Calculated properties

In experiments on AlAs (F-43m), the volume is 22.67 Å³/atom (diffraction). With PBEsol, we obtain for zinc-blende aluminum arsenide (F-43m) a volume of 23.4 Å³ per atom.
With PBE, we obtain for Cs₂SnCdI₆ (P4/m) a volume of 46.2 Å³ per atom.
With Stillinger-Weber (force field), we obtain for Zn₂SeS (P3m1) (SL with (m, n) = (2, 2)) a volume of 21.3 Å³ per atom.
With PET-OMat-S (machine-learned potential), we obtain for ZrTiN₂ (P-3m1) (SL with (m, n) = (2, 2)) a volume of 10.9 Å³ per atom.
Calculations on SrS₂ (strontium disulfide) (I4/mmm) with MACE-MPA-0 (machine-learned potential) yield a volume of 27.4 Å³ per atom.
Calculations on Al3Ga3P2As2Sb2 (Pc) (2 + 2 superlattice) with PBEsol yield a volume of 23.9 Å³ per atom.
Calculations on Ge₃Sn (P3m1) with PBEsol yield a volume of 25.7 Å³ per atom.
Calculations on InGaAsP (Pmm2) (1 + 1 superlattice) with GFN1-xTB (tight binding) yield a volume of 24.6 Å³ per atom.
With vdW-DF-cx, we obtain for ScAlN₂ (P4/mmm) a volume of 10.1 Å³ per atom.
Calculations on ZrTiSi₂ (Pmn2₁) with PBEsol yield a volume of 16.1 Å³ per atom.
Measurements on YAlGe (Cmcm) find a volume of 20.31 Å³/atom (diffraction). Calculations on YAlGe (Cmcm) with PBE yield a volume of 20.5 Å³ per atom.
Calculations on CoCu (P4/mmm) (3 + 3 superlattice) with PET-OMat-S (machine-learned potential) yield a volume of 11.3 Å³ per atom.
With PBEsol, we obtain for InBAl2Sb2P2 (Pmm2) a volume of 22.8 Å³ per atom.
Calculations on Ti2CoCu (P4/nmm) with PBE yield a volume of 14.0 Å³ per atom.
Calculations on Zn₄SSeTe₂ (P4mm) with LDA (remark: doubtful: it relaxed to a cell whose proportions differ from the given one's by over 8%) yield a volume of 20.0 Å³ per atom.
In experiments on Nb3Sb (Pm-3n), the volume is 18.19 Å³/atom (diffraction). With PBE, we obtain for Nb3Sb (Pm-3n) a volume of 18.5 Å³ per atom.